Calculated properties

1. Mg2Ge2PBi3 [C2], +4.5% shear strain between [001] and [010]: HSE06 computed minimum vertical band gap 0.241 eV
2. K2RbTlI4 [P2/m]: sX-LDA computed minimum vertical band gap 3.828 eV
3. Ca4O3 [P-43m]: BEEF-vdW computed minimum vertical band gap 1.105 eV
4. Sc2InN3 [Immm]: HSE06 computed minimum vertical band gap 2.892 eV
5. GaCl (gallium monochloride) [Cmcm], uniaxial strain ∥ [001]: +0.8%: TM computed minimum vertical band gap 0.379 eV
6. potassium tin sulfide (KSnS3) [P-1], biaxial ε_∥ = -4.5%, (001) plane: HSE06 computed minimum vertical band gap 2.594 eV
7. magnesium copper aluminum selenide (Mg2CuAlSe4) [I-42m], biaxial ε_∥ = -3%, (100) plane: r²SCAN+D4+SOC computed minimum vertical band gap 2.047 eV
8. ordered In0.75Al0.25N [R3m]: HSE06 computed minimum vertical band gap 1.127 eV
9. ordered RbNa0.5Li0.5Te [P-4m2]: r²SCAN computed minimum vertical band gap 2.854 eV
10. Ba2Ag2S2Se [C2/m], biaxial ε_∥ = -1.5%, (001) plane: HSE06 computed minimum vertical band gap 2.017 eV, strain energy 3.653 meV per atom, average in-plane normal stress (+ tensile, − compressive) -1.361 GPa
11. RbAgSe [P4/nmm]: PBEsol computed minimum vertical band gap 0.408 eV
12. GaAl3N4 [R3m], +1% biaxial strain in the (0001) plane: GW (G₀W₀@PBE) computed minimum vertical band gap 4.460 eV [measured: Al0.75Ga0.25N (alloy, wurtzite, P63mc): band gap 5.25 eV (film, 300 K, deep-UV photoluminescence)]
13. MgP4O8 [P-1]: HSE06 computed minimum vertical band gap 1.986 eV
14. 2H-copper aluminum oxide [P63/mmc], biaxial ε_∥ = -2%, (11-20) plane: DD-RSH-CAM computed minimum vertical band gap 5.007 eV
15. lithium tantalum telluride (Li3TaTe4) [P-43m]: HSE06 computed minimum vertical band gap 2.819 eV
16. Ga2B2As3Sb [R3m]: HSE06 computed minimum vertical band gap 0.722 eV, direction-averaged hole mass m_h (harmonic mean) 0.178 m₀
17. scandium indium nitride (Sc4In3N7) [R3m], uniaxial strain ∥ [0001]: -1.5%: HSE06 computed minimum vertical band gap 2.545 eV
18. CsCdTlCl6 [P312], +1.5% biaxial strain in the (0001) plane: r²SCAN50+SOC computed minimum vertical band gap 6.468 eV
19. potassium rhodium sulfide (KRhS2) [P-3m1]: TASK computed minimum vertical band gap 1.788 eV
20. 2H-germanium: r²SCANh computed minimum vertical band gap 0.512 eV
21. KSr2Nb3O10 [P4/mmm]: LDA computed minimum vertical band gap 1.820 eV
22. stannite Cu2HgSiTe4 [I-42m]: evGW0@r²SCAN computed minimum vertical band gap 0.520 eV
23. strontium gallium arsenide (Sr3Ga2As4) [C2/m]: HSE06 (remark: doubtful) computed minimum vertical band gap 0.610 eV
24. magnesium scandium hafnium nitride (MgSc2HfN4) [P2/m]: r²SCAN-L (remark: doubtful: the gap is so narrow that the bands may be crossed or inverted) computed minimum vertical band gap 0.068 eV
25. ordered Sn0.4Si0.6 [C2/m]: HSE12s computed minimum vertical band gap 0.783 eV
26. AgCuHgSnSe4 [I-4]: r²SCAN0 computed minimum vertical band gap 1.020 eV
27. PbGeSi6 [R3m]: HSE06 computed minimum vertical band gap 0.280 eV
28. B5N4P [Imm2]: PBEsol computed minimum vertical band gap 0.159 eV
29. Sr2Mn2OTe2F2 [I4/mmm], ε = -1.5% along [110], all other strain components zero: sX-LDA computed minimum vertical band gap 2.778 eV, highest spin moment of any atom 4.657 μ_B
30. AuH4WNS4 [I-4]: LDA computed minimum vertical band gap 1.630 eV
31. CuAlTe2 (copper aluminum ditelluride) [Pm], pressurized to 2 GPa: rVV10 computed minimum vertical band gap 0.689 eV [measured: CuAlTe2 (I-42d) at ambient pressure: band gap 2.06 eV (approximate)]
32. GeBi4Te7 [P-3m1], ε = -2.4% along [11-20], all other strain components zero: GW (G₀W₀@PBEsol) computed minimum vertical band gap 0.724 eV [measured: unstrained GeBi4Te7 (P-3m1): band gap 0.21 eV (powder, temperature dependence of resistivity in the intrinsic region)]